DFT results

Hf<sub>2</sub>TiNi (P4mm, #99) | hybrid DFT (HSE06) (remark: doubtful: it includes the strain energy of another functional's geometry) | heat of formation: -0.10 eV/atom
MgTiCuZn (F-43m, #216), +3% biaxial strain in (110), no Poisson relaxation | DFT (LDA) | density of states within about 0.2 eV of the Fermi energy: 0.540 states/eV per atom | Fermi velocity averaged over the Fermi surface: 4.087 10⁵ m/s | E<sub>strain</sub>: 20.23 meV per atom | average in-plane stress (tensile positive): 6.799 GPa
B20 MnSi (P213), +0.75% biaxial strain in the (001) plane | v2-sregTM | total magnetic moment per atom: 0.50 μ_B/atom; vs experiment: unstrained MnSi (P213): saturation moment per atom 0.2 μB (below Curie temperature)
ordered In<sub>0.75</sub>Ga<sub>0.25</sub>As (P-4m2, #115) | AM05 | frequency of the lowest Γ-point optical mode (negative values denote imaginary frequencies): 48.83 1/cm
NaSbTe<sub>2</sub> (P4mm, #99) | hybrid DFT (HSE06) | calculated lowest direct bandgap: 0.337 eV | hole conductivity effective mass (directional harmonic mean): 0.069 m_e; vs experiment: NaSbTe2 (alloy, Fm-3m): band gap 0.47 eV
Al5C3N (P63mc), -3% biaxial strain in the (10-10) plane | evGW0@r²SCAN | calculated E<sub>g</sub>: 1.25 eV; vs experiment: unstrained Al5C3N (alloy, P63/mmc): band gap 2.2 eV
BaCaZnBi2 (Cmc21) | DFT (r2SCAN) | average electron effective mass: 0.26 m_e
ordered Ga<sub>0.25</sub>Al<sub>0.75</sub>N (P3m1, #156) | hybrid DFT (HSE06) | calculated E<sub>g</sub>: 4.73 eV; vs experiment: Ga0.25Al0.75N (alloy, wurtzite, P63mc): band gap 5.25 eV (film, 300 K, deep-UV photoluminescence)
antiperovskite Sr<sub>3</sub>PbO (Pm-3m, #221), (110) plane strained biaxially by +2% | hybrid DFT (HSE06) | calculated E<sub>g</sub>: 0.17 eV
BaZn<sub>3</sub>In (I4mm, #107) | DFT-PBEsol | volume: 23.0 Å³ per atom
Os<sub>3</sub>As<sub>2</sub> (P-3m1, #164), +4.5% [0001]/[11-20] shear strain | DFT (r2SCAN) | mean distance to the closest neighbouring atom: 2.428 Å | shortest As–X distance (X in the first shell): 2.389 Å | longest As bond length in the first coordination shell: 2.669 Å
KLiCu<sub>2</sub>Br<sub>4</sub> (I222, #23) | DFT (r2SCAN) | average electron effective mass: 0.56 m_e
Zr<sub>2</sub>Ag<sub>3</sub> (I4/mmm, #139) | r²SCAN+D3(BJ)-ATM | density of states within about 0.2 eV of the Fermi energy: 0.980 states/eV per atom
Ti<sub>6</sub>PdSb (Pm-3, #200) | DFT-PBEsol | volume: 16.3 Å³ per atom
YAlCO (R-3m) | DFT-PBEsol | frequency of the lowest Γ-point optical mode (negative values denote imaginary frequencies): 105.7 1/cm
YPt<sub>4</sub>Ag (F-43m, #216) | MS-B86bl | heat of formation: -0.75 eV/atom